* MnZrO3 [R-3], +0.8% uniaxial strain along [1-100]: DFT (PBEsol) a 5.421 Å, c 14.21 Å, mass per unit volume 5.380 g/cm^3, average nearest-neighbor distance 2.052 Å, d<sub>min</sub>(Zr–first shell) 2.038 Å, d<sub>max</sub> from Zr to its first coordination shell 2.188 Å
* monoclinic yttrium scandium indium nitride Y<sub>3</sub>Sc<sub>2</sub>InN<sub>6</sub> [Cm, no. 8]: DFT (PBEsol) a 14.46 Å, unit cell dimension b 3.337 Å, c 6.658 Å, mass per unit volume 5.909 g/cm^3, average nearest-neighbor distance 2.282 Å, β (conventional cell) 103.6 °
* tetragonal sodium tantalum niobium oxide Na<sub>2</sub>TaNbO<sub>6</sub> [P4/mmm, no. 123], (001) biaxial strain, ε = -3%: DFT (PBEsol) a 3.826 Å, c 7.970 Å, mass per unit volume 5.919 g/cm^3, average nearest-neighbor distance 2.086 Å, d<sub>min</sub>(Na–first shell) 2.705 Å, d<sub>max</sub> from Na to its first coordination shell 2.776 Å
* trigonal Y<sub>2</sub>Au<sub>2</sub>MgSn intermetallic [P3m1, no. 156]: DFT (r2SCAN) a 4.616 Å, c 7.691 Å, mass per unit volume 8.365 g/cm^3, average nearest-neighbor distance 2.848 Å
* Zn2InMn3O8 [R-3m]: PBE+U a 6.105 Å, c 15.23 Å
* monoclinic VNbAl<sub>6</sub> intermetallic [C2/m, no. 12], 8 GPa: DFT (PBEsol) a 9.060 Å, unit cell dimension b 3.716 Å, c 7.425 Å, mass per unit volume 4.453 g/cm^3, average nearest-neighbor distance 2.610 Å, average distance from the V site to its 12 nearest neighbors 2.707 Å
* monoclinic WNbCN [Pm, no. 6]: DFT (r2SCAN) a 5.290 Å, unit cell dimension b 3.029 Å, c 5.985 Å, mass per unit volume 10.84 g/cm^3, average nearest-neighbor distance 2.043 Å, β (conventional cell) 104.8 °
* rhombohedral magnesium silicide MgSi<sub>2</sub> [R-3m, no. 166]: DFT (PBEsol) a 3.717 Å, c 14.27 Å, mass per unit volume 2.348 g/cm^3, average nearest-neighbor distance 2.533 Å, d<sub>min</sub>(Si–first shell) 2.378 Å, d<sub>max</sub> from Si to its first coordination shell 2.378 Å
* CoAg2Cu [Ama2], +1% uniaxial strain along [010]: DFT (PBEsol) a 4.308 Å, unit cell dimension b 9.645 Å, c 5.383 Å, mass per unit volume 10.04 g/cm^3, average nearest-neighbor distance 2.557 Å, d<sub>min</sub>(Cu–first shell) 2.492 Å
* orthorhombic AgAu<sub>2</sub> intermetallic [Immm, no. 71], (001) biaxial strain, ε = -3%: DFT (PBEsol) a 2.768 Å, unit cell dimension b 3.974 Å, c 9.035 Å, mass per unit volume 16.77 g/cm^3, average nearest-neighbor distance 2.768 Å, d<sub>min</sub>(Au–first shell) 2.768 Å
* Hf2ZrCN2 [P-3m1], +2% uniaxial strain along [0001]: DFT (PBEsol) a 3.203 Å, c 8.041 Å, mass per unit volume 11.34 g/cm^3, average nearest-neighbor distance 2.281 Å, d<sub>min</sub>(N–first shell) 2.281 Å, d<sub>max</sub> from N to its first coordination shell 2.295 Å
* 1T-titanium diselenide [P-3m1, no. 164], (0001) biaxial strain, ε = +1%: r2SCAN+D3(BJ) a 3.570 Å, c 5.987 Å, mass per unit volume 5.171 g/cm^3, average nearest-neighbor distance 2.554 Å, d<sub>min</sub>(Ti–first shell) 2.554 Å, d<sub>max</sub> from Ti to its first coordination shell 2.554 Å [experiment: unstrained TiSe2 (1T, P-3m1): a = 3.537, c = 6.007 Å (powder); unstrained TiSe2 (hexagonal, P-3m1): density = 5.26 g/cm³]
* HoNi4In2Ge4 [I-42m]: DFT (PBE) a 6.755 Å, c 8.227 Å
* monoclinic magnesium yttrium chromium oxide MgY<sub>2</sub>CrO<sub>6</sub> [P2<sub>1</sub>/c, no. 14]: PBE+U a 5.289 Å, unit cell dimension b 5.613 Å, c 9.263 Å, β (conventional cell) 124.8 °
* trigonal bismuth triiodide (BiI<sub>3</sub>) [P-31m, no. 162]: PBE+D3(BJ) a 7.511 Å, c 6.922 Å, mass per unit volume 5.792 g/cm^3, average nearest-neighbor distance 3.096 Å [experiment: a = 7.5, c = 6.9 Å (bimolecular hexagonal cell, electron diffraction); BiI3 (R-3): density = 5.64 g/cm³ (293 K)]
* cubic Eu<sub>4</sub>IrTl intermetallic [F-43m, no. 216]: PBE+U a 14.68 Å